First-principles data

At the HSEsol level, Ba2OSe (space group P4/nmm) shows a computed smallest direct gap of 3.001 eV.
At the HSE06 level, OsRbCsO4 (space group No. 82) (I-4 order with 78% unlike pairs) shows a volume of 28 Å³/atom.
At the PBEsol level, In5Ru4Fe (space group No. 123) (at 2.5 GPa) shows a volume of 16 Å³/atom.
At the LDA level, ZnCa2O3 (space group No. 164) shows a hole mass (harmonic mean over directions) of 0.881 m_e.
At the HSEsol level, HgAsP (space group C2) shows a computed band gap of 0.0 eV.
According to SevenNet-0 (machine-learned potential), TaW4Cr4 (space group I4/mmm) (remark: without LO-TO splitting) has a highest zone-center phonon of 233 cm-1.
According to WC, SnRb2Cl4I2 (space group No. 139) (remark: doubtful: it includes the strain energy of another functional's geometry) has a formation energy of -1.5 eV/atom.
At the rev-vdW-DF2 level, Mo3TiS2Te6 (space group No. 156) (at 1.5 GPa) shows a density of states within about 0.4 eV of the Fermi level of 0.378 states/eV per atom.
At the MS1 level, NbZr2HfS8 (space group No. 21) shows a volume of 23 Å³/atom.
At the TPSS level, Pb2Ru3VNb (space group No. 160) shows a density of states within about 0.2 eV of the Fermi level of 0.101 states/eV per atom.
At the GAM level, SnIn2S (space group No. 122) (+3% biaxial strain in the (001) plane) shows an energy relative to the unstrained cell of 7.191 meV/atom and a mean in-plane stress, positive in tension of 1.090 GPa.
At the r2SCAN level, Hf4MnRh3 (space group P4/mmm) (+2.4% uniaxial strain along [110]) shows a density of states within about 0.2 eV of the Fermi level of 0.542 states/eV per atom, an energy relative to the unstrained cell of 5.374 meV/atom and a uniaxial stress, positive in tension of 4.209 GPa.
At the HSE06 level, R-Nb2O5 (space group C2/m) shows an electron effective mass of 0.63 m_e. Experimentally, Nb2O5 (α) has an electron mass of 4 m_e (oxygen-deficient, n-type, Seebeck effect).
According to PBEsol, CaNi2Sb2 (space group I4/mmm) has a volume of 20 Å³/atom.
At the PBEsol level, IrCr7 (space group No. 123) (remark: doubtful) shows a lowest optical phonon at the zone centre (negative if imaginary) of 136.7 cm⁻¹.
According to PBEsol+DMFT, CuAuMn (space group No. 107) has a largest lasting moment of a d shell in the paramagnet of 3.696 μB and a largest instantaneous moment of a d shell of 3.808 μB.
According to HSE06, RbCdBiBr6 (space group P312) (on the lattice of CsCdBiBr6) has a computed smallest direct gap of 4.487 eV, a shear modulus (Hill average) of 3.56 GPa, a Young's modulus (Hill average) of 9.26 GPa, an elastic constant C11 of 19.68 GPa, an elastic constant C12 of 9.02 GPa and an elastic constant C13 of 4.08 GPa.
According to HSE06, W4Ta2C3N3 (space group No. 156) has a formation energy of -0.4 eV/atom.
At the PBEsol level, TaCoPtAl5 (space group Pmm2) (on the lattice of TaCoNiAl5) shows a density of states within about 0.2 eV of the Fermi level of 0.380 states/eV per atom, a shear modulus (Hill average) of 95.57 GPa, a Young's modulus (Hill average) of 244.7 GPa, a Poisson's ratio (Hill average) of 0.280, a longitudinal speed of sound in a polycrystal of 6.032 km/s and a transverse speed of sound in a polycrystal of 3.334 km/s.
According to r2SCAN, Ga2Si2Se7 (space group No. 12) (remark: doubtful: the gap is so narrow that the bands may be inverted) has a hole mass (harmonic mean over directions) of 0.875 m_e.
According to MACE-MPA-0 (machine-learned potential), CoNiK2H6 (space group No. 164) (remark: without LO-TO splitting) has a highest zone-center phonon of 1469 cm-1.
According to HSE06+D3(BJ), C28H24N2O4S4 (space group No. 2) (at 2 GPa) has a computed band gap of 1.6 eV.
According to r2SCAN, ordered Nb0.75Ta0.25Ti (space group No. 123) has a density of 7.797 g/cm³, a mean distance to the nearest neighbour of 2.822 Å, a lattice constant a of 3.288 Å, a lattice constant c of 12.83 Å and a mean distance from the Ti site to its 8 nearest neighbours of 2.824 Å.
At the r2SCAN level, HfAg2Ba2S5 (space group No. 12) shows a density of 5.747 g/cm³, a mean distance to the nearest neighbour of 2.661 Å, a lattice constant a of 13.23 Å, a lattice constant b of 3.977 Å, a lattice constant c of 10.51 Å and a β of the conventional cell of 119.9 °.
At the HSE06+D3 level, C4H4N8O2 (space group No. 14) shows a computed band gap of 3.5 eV.
According to HSE06, In6ScCa (space group No. 123) has a computed band gap of 0.0 eV.
At the HSE12 level, GaTaO4 (space group P1) (remark: doubtful: it includes the strain energy of another functional's geometry) shows an energy relative to the P2/c order of 42.34 meV/atom.
At the r²SCAN+rVV10 level, RhIrZrMg (space group No. 111) shows a formation energy of -0.8 eV/atom.
According to SevenNet-0 (machine-learned potential), PtNiFe2 (space group No. 123) has a shear modulus (Hill average) of 32.05 GPa, a Young's modulus (Hill average) of 86.09 GPa, an elastic constant C11 of 108.6 GPa, an elastic constant C12 of 102.4 GPa, an elastic constant C13 of 59.68 GPa and an elastic constant C33 of 162.2 GPa.
According to SevenNet-l3i5 (machine-learned potential), anti-rutile dititanium nitride has a formation energy of -1.4 eV/atom. Measurements on it find a formation enthalpy of -397.4 kJ/mol (handbook value quoted as experimental).
According to PET-MAD-S 1.6 (machine-learned potential), Mo4Ti3 (space group No. 139) has a bulk modulus of 156 GPa.
According to rev-vdW-DF2, PdPtGe2S6 (space group Cm) has a formation energy of -0.4 eV/atom.